Calculated properties

Cd$_{7}$Cs$_{2}$Te$_{8}$ (P1); HSE; calculated band gap 1.8 eV
Cu$_{3}$AgNa$_{2}$O$_{6}$ (C2/m); HSE; calculated band gap 1.0 eV
CuPS (Cm); HSEsol; calculated band gap 0.9 eV
MgSiF6 (R-3); r2SCAN0; calculated band gap 11.9 eV
Cs2WO4 (P-3m1); HSE; calculated band gap 6.2 eV
HgCuAgCl$_{4}$ (I-4); HSE; calculated band gap 2.0 eV
GaCuGeS$_{4}$ (I-4); HSE; calculated band gap 2.9 eV
InNa$_{3}$P$_{2}$ (I-42d); r²SCAN; calculated band gap 1.2 eV; vs expt.: InNa3P2 (P21/c): band gap = 1.37 eV (powder, UV-Vis reflectance)
Pb$_{2}$Ca$_{3}$Sr (I-42d); HSE; calculated band gap 1.0 eV
Ba$_{5}$Te$_{3}$I$_{4}$ (C2/m); HSE; calculated band gap 2.6 eV
CaIr4Zn2As2 (I4/mmm); r²SCAN; calculated band gap 0.0 eV
Pa2Re (R-3m); optB86b-vdW; calculated band gap 0.0 eV
NbReO4Cl4 (Cm); HSE06+D3; calculated band gap 2.9 eV
Ca$_{2}$SeI$_{2}$ (R-3m); DD-RSH-CAM with spin-orbit coupling; calculated band gap 4.5 eV
HgGd$_{2}$O$_{4}$ (P-3m1); r²SCAN; calculated band gap 2.9 eV
Al$_{4}$CdHgO$_{8}$ (F-43m); r²SCAN; calculated band gap 2.4 eV
RaTe$_{2}$ (I4/mcm); HSE; calculated band gap 1.2 eV
K2PtF6 (P-3m1); HSE; calculated band gap 5.0 eV
Li$_{2}$RbAs (Pmmn); HSE; calculated band gap 1.2 eV
KLa2Cl5 (I4/mcm); HSE06+D3; calculated band gap 0.8 eV
AuRbI$_{2}$ (P2/m); HSE; calculated band gap 3.5 eV
Al$_{2}$Y (Fd-3m); r²SCAN; calculated band gap 0.0 eV; vs expt.: band gap = 0 eV (a metal, no gap)
MnSiF$_{6}$ (R-3); HSE; calculated band gap 6.9 eV
defect chalcopyrite ZnGa2Se4 (I-4); r2SCANh; calculated band gap 2.6 eV; vs expt.: band gap = 2.2 eV (defect chalcopyrite, 298 K, approximate)
MgCu4Sn-type Ni$_{4}$MgNd; GGA-PBE (remark: 4f levels left out); calculated band gap 0.0 eV
PdRb$_{2}$BrF$_{3}$ (Amm2); r²SCAN; calculated band gap 1.7 eV
NiAl2O4 (Imma); GGA-PBE; calculated band gap 1.5 eV; vs expt.: NiAl2O4 (spinel, Fd-3m): optical gap = 3.34 eV (ceramic, 298 K, UV-Vis absorption)
CON$_{2}$S$_{2}$ (C2/c); r2SCAN+D4; calculated band gap 1.0 eV
NaBa$_{2}$O$_{4}$B (C2/c); r²SCAN; calculated band gap 3.2 eV
Li3SbSI4 (P21); HSE; calculated band gap 2.9 eV
Bi$_{2}$Au$_{3}$Rb$_{2}$Cs (R-3m); HSE; calculated band gap 1.4 eV
AuKSb (P6$_{3}$/mmc); r²SCAN; calculated band gap 0.0 eV